{"formula": "tantalum molybdenum sulfide (TaMoS4)", "sg": "No. 6", "xc": "PW91", "density of states within about 0.2 eV of the Fermi energy [states/eV per atom]": 0.445}
{"formula": "ZrTiC2", "sg": "R-3m", "xc": "DFT-LDA", "density of states within about 0.2 eV of the Fermi energy [states/eV per atom]": 0.154, "mean Fermi speed [10⁵ m/s]": 5.450}
{"formula": "zirconium titanium carbide (ZrTi2C)", "sg": "No. 194", "case": "(11-20) face, 7.6 Å thick film", "xc": "PW91", "density of states within about 0.2 eV of the Fermi energy [states/eV per atom]": 0.938}
{"formula": "copper tin oxide (CuSnO2)", "sg": "No. 129", "case": "(100) face, 5.7 Å thick film", "xc": "DFT (PBEsol)", "density of states within about 0.2 eV of the Fermi energy [states/eV per atom]": 0.400}
{"formula": "YPtCd", "case": "(110) film, about 8 Å thick, with Mg for the outermost Cd", "xc": "DFT (PBEsol)", "density of states within about 0.2 eV of the Fermi energy [states/eV per atom]": 0.628}
{"formula": "Nb3Mo4", "sg": "C2/m", "case": "(100) surface, 10.1 Å film", "xc": "r2SCAN meta-GGA", "density of states within about 0.2 eV of the Fermi energy [states/eV per atom]": 0.945}
{"formula": "vanadium diboride", "case": "(11-20)-oriented film, approximately 8 Å thick, with Mo on the outermost V sites", "xc": "WC", "density of states within about 0.2 eV of the Fermi energy [states/eV per atom]": 0.426}
{"formula": "Bh-ordered CoPt(11-20) slab", "case": "9.4 Å thick film", "xc": "DFT (PBEsol)", "density of states within about 0.2 eV of the Fermi energy [states/eV per atom]": 1.294, "spin polarization P close to the Fermi level [%]": -71.03, "largest atomic spin magnetic moment [Bohr magnetons]": 1.989}
{"formula": "PtNiAl2", "sg": "I4/mmm", "xc": "r2SCAN meta-GGA", "density of states within about 0.2 eV of the Fermi energy [states/eV per atom]": 0.398}
{"formula": "titanium tantalum silicide (TiTaSi4)", "sg": "No. 11", "case": "(010) face, 7.1 Å thick film", "xc": "RPBE", "density of states within about 0.2 eV of the Fermi energy [states/eV per atom]": 0.398}
{"formula": "Co2Ag2Al3 intermetallic", "sg": "No. 8", "case": "(010) face, 5.7 Å thick film", "xc": "PW91", "density of states within about 0.2 eV of the Fermi energy [states/eV per atom]": 0.958}
{"formula": "manganese bismuth", "sg": "No. 194", "xc": "DFT (PBEsol)", "density of states within about 0.2 eV of the Fermi energy [states/eV per atom]": 0.523, "mean Fermi speed [10⁵ m/s]": 5.237, "spin polarization P close to the Fermi level [%]": 0.48, "largest atomic spin magnetic moment [Bohr magnetons]": 3.328, "expt.": "ordered moment 3.9 μB (for Mn, at 5 K, by neutron diffraction, on a single crystal)"}
{"formula": "MoRuAl4 intermetallic", "sg": "No. 65", "case": "(100) face, 9.1 Å thick film", "xc": "DFT (PBE)", "density of states within about 0.2 eV of the Fermi energy [states/eV per atom]": 0.876}
{"formula": "CoPd", "sg": "Pmmn", "xc": "DFT (PBEsol)", "density of states within about 0.2 eV of the Fermi energy [states/eV per atom]": 1.109, "mean Fermi speed [10⁵ m/s]": 2.915, "spin polarization P close to the Fermi level [%]": -76.07, "largest atomic spin magnetic moment [Bohr magnetons]": 1.839, "expt.": "CoPd (phase not stated): ordered moment 1.97 μB (for Co, neutron diffraction)"}
{"formula": "PdFe3 intermetallic", "sg": "No. 225", "case": "(110) face, 8.3 Å thick film", "xc": "rVV10", "density of states within about 0.2 eV of the Fermi energy [states/eV per atom]": 1.008, "spin polarization P close to the Fermi level [%]": -62.67, "largest atomic spin magnetic moment [Bohr magnetons]": 2.906}
{"formula": "barium lanthanum arsenide (Ba3LaAs2)", "sg": "No. 71", "case": "(100) face, 4.7 Å thick film", "xc": "DFT (PBEsol)", "density of states within about 0.2 eV of the Fermi energy [states/eV per atom]": 1.538}
{"formula": "corundum-type Ti2O3", "sg": "R-3c", "case": "(0001) surface, 9.3 Å film", "xc": "DFT (PBE)", "density of states within about 0.2 eV of the Fermi energy [states/eV per atom]": 1.016}
{"formula": "Ru", "sg": "Fm-3m", "case": "(111) surface, 8.7 Å film", "xc": "DFT (PBE)", "density of states within about 0.2 eV of the Fermi energy [states/eV per atom]": 1.632}
{"formula": "Ir5CoAl6 intermetallic", "sg": "No. 65", "case": "(010) face, 19.1 Å thick film", "xc": "r2SCAN meta-GGA", "density of states within about 0.2 eV of the Fermi energy [states/eV per atom]": 0.243, "spin polarization P close to the Fermi level [%]": -4.31, "largest atomic spin magnetic moment [Bohr magnetons]": 1.151}
{"formula": "LaYC2I2", "sg": "Cm", "xc": "optB88-vdW", "density of states within about 0.2 eV of the Fermi energy [states/eV per atom]": 0.279}
{"formula": "bcc potassium(110) slab", "case": "7.4 Å thick film", "xc": "DFT (PBE)", "density of states within about 0.2 eV of the Fermi energy [states/eV per atom]": 0.816}
{"formula": "AlB2-type titanium diboride(11-20) slab", "case": "6.0 Å thick film", "xc": "DFT-LDA", "density of states within about 0.2 eV of the Fermi energy [states/eV per atom]": 0.460}
{"formula": "FeB-type YNi", "sg": "Pnma", "xc": "DFT (PBEsol)", "density of states within about 0.2 eV of the Fermi energy [states/eV per atom]": 0.749}
{"formula": "copper zinc oxide (CuZnO2)", "sg": "No. 51", "case": "(110) face, 3.9 Å thick film", "xc": "DFT (PBEsol)", "density of states within about 0.2 eV of the Fermi energy [states/eV per atom]": 1.176}